- ZnSnSbAs [R3m]: r2SCAN+rVV10 volume per atom 27.9 Å³ per atom
- KAg2AsO4 [I-42m]: r2SCAN volume per atom 15.3 Å³ per atom [measured: volume = 15.42 Å³/atom (293 K, diffraction)]
- Hf3O3N2 [#63]: r2SCAN volume per atom 13.9 Å³ per atom
- HgZn3S4 [P-43m]: r2SCAN volume per atom 21.0 Å³ per atom